First-principles data

When LiLuSTe [P3m1] is calculated with MACE-MPA-0 (machine-learned potential) (remark: without LO-TO splitting), the top zone-centre optical mode is 365 1/cm.

We ran PBEsol on Pb2ZnSnSe4 [#166] (remark: without LO-TO splitting) and found that its top zone-centre optical mode is 160 1/cm.

When SnSi7 [#8] (+1.6% biaxial strain in the (001) plane, other dimensions held) is calculated with HSE06 (remark: without LO-TO splitting), the top zone-centre optical mode is 498 1/cm.

When LiMn2GaO4 [#121] is calculated with r2SCAN (remark: not the ground state; without LO-TO splitting), the top zone-centre optical mode is 633 1/cm.

When Sr6STeSe4 [#12] is calculated with r2SCAN (remark: without LO-TO splitting), the top zone-centre optical mode is 210 1/cm.

When Mo4B2SnGe [#187] is calculated with PET-MAD-S 1.6 (machine-learned potential) (remark: without LO-TO splitting), the top zone-centre optical mode is 678 1/cm.

Experiment gives AlAs (zinc blende, F-43m) a highest zone-centre phonon of 363 cm⁻¹ (Raman). We ran AM05 on B8 aluminum arsenide (remark: without LO-TO splitting) and found that its top zone-centre optical mode is 394 1/cm.

When TiPdGe [P-62m] (+3.6% biaxial strain in the (0001) plane) is calculated with SevenNet-0 (machine-learned potential) (remark: without LO-TO splitting), the top zone-centre optical mode is 208 1/cm.

We ran SOGGA on CsHF [#12] (at 1.5 GPa) (remark: without LO-TO splitting) and found that its top zone-centre optical mode is 3871 1/cm.

When As4S5 (tetraarsenic pentasulfide) [#11] is calculated with HSE06+D3(BJ) (remark: without LO-TO splitting), the top zone-centre optical mode is 401 1/cm.

When VPd2Pt [#123] (-2.4% biaxial strain in the (100) plane) is calculated with HSE06 (remark: doubtful: the cells may be in different spin or electronic states, so their differences needn't come from the stated change; without LO-TO splitting), the top zone-centre optical mode is 228 1/cm.

We ran PBEsol on KIrO2 [#194] (remark: without LO-TO splitting) and found that its top zone-centre optical mode is 527 1/cm.

When MoWGe4 [#65] is calculated with r2SCAN (remark: without LO-TO splitting), the top zone-centre optical mode is 269 1/cm.

We ran PBEsol on PdAu4Sn [#12] (+1.5% biaxial strain in the (010) plane) (remark: without LO-TO splitting) and found that its top zone-centre optical mode is 145 1/cm.

When PdSe2 (orthorhombic puckered pentagonal layered, Pbca) is measured, the highest zone-centre phonon is 271.5 cm⁻¹ (300 K, Raman). We ran PBEsol on pyrite palladium diselenide (remark: without LO-TO splitting) and found that its top zone-centre optical mode is 196 1/cm.

Experimentally, AgInTe2 (I-42d) at ambient pressure has a highest zone-centre phonon of 168 cm⁻¹ (far-infrared reflectivity). When chalcopyrite silver indium telluride (at 0.5 GPa) is calculated with r2SCAN (remark: without LO-TO splitting), the top zone-centre optical mode is 167 1/cm.

When ScAg2InO4 [P-3m1] is calculated with r2SCAN (remark: without LO-TO splitting), the top zone-centre optical mode is 663 1/cm.

We ran PET-OMAD-S (machine-learned potential) on Ga2Te3 (gallium(III) telluride) [#9] (remark: without LO-TO splitting) and found that its top zone-centre optical mode is 232 1/cm.

When LuRuSn [#129] is calculated with HSE06 (remark: without LO-TO splitting), the top zone-centre optical mode is 227 1/cm.

When TaW2MoP4 [#5] is calculated with SevenNet-0 (machine-learned potential) (remark: without LO-TO splitting), the top zone-centre optical mode is 333 1/cm.

When ScRu2P2 [#139] is calculated with PBEsol (remark: without LO-TO splitting), the top zone-centre optical mode is 517 1/cm.

When K2CdGeS4 [C2] is calculated with PET-OMAD-S+D3(BJ) (machine-learned potential) (remark: without LO-TO splitting), the top zone-centre optical mode is 385 1/cm.

We ran PET-OMAD-S (machine-learned potential) on NbPd6Sb [P4/mmm] (remark: without LO-TO splitting) and found that its top zone-centre optical mode is 193 1/cm.

When Nb4CuGaC2 [P-6m2] is calculated with SevenNet-0 (machine-learned potential) (remark: without LO-TO splitting), the top zone-centre optical mode is 595 1/cm.

When RbLiSnCl6 [#149] is calculated with HSE06 (remark: without LO-TO splitting), the top zone-centre optical mode is 320 1/cm.

When MoAs2 (molybdenum diarsenide) [#12] (+3% uniaxial strain along [001]) is calculated with r2SCAN (remark: without LO-TO splitting), the top zone-centre optical mode is 301 1/cm.

When Hg5Se4Te [R3m] (on the lattice of Cd5Se4Te) is calculated with PBEsol (remark: without LO-TO splitting), the top zone-centre optical mode is 180 1/cm.

We ran PBEsol on BiMoN3 [#63] (remark: without LO-TO splitting) and found that its top zone-centre optical mode is 865 1/cm.

We ran r2SCAN on In4PAsSb2 [Pmm2] (at 1.5 GPa) (remark: without LO-TO splitting) and found that its top zone-centre optical mode is 292 1/cm.

We ran PBEsol on BaScGaTe4 [#111] (on the lattice of BaAlGaTe4) (remark: without LO-TO splitting) and found that its top zone-centre optical mode is 266 1/cm.

We ran rigid-ion Morse (force field) on CaZnO2 [#152] (remark: without LO-TO splitting) and found that its top zone-centre optical mode is 710 1/cm.

We ran r2SCAN on LiHfRhPb [#216] (remark: without LO-TO splitting) and found that its top zone-centre optical mode is 365 1/cm.